1. 2H-TaS2: r²SCAN+rVV10 E_f -1.2 eV atom⁻¹; vs experiment: formation enthalpy = -354 kJ/mol (powder, Kubaschewski's thermochemical tables)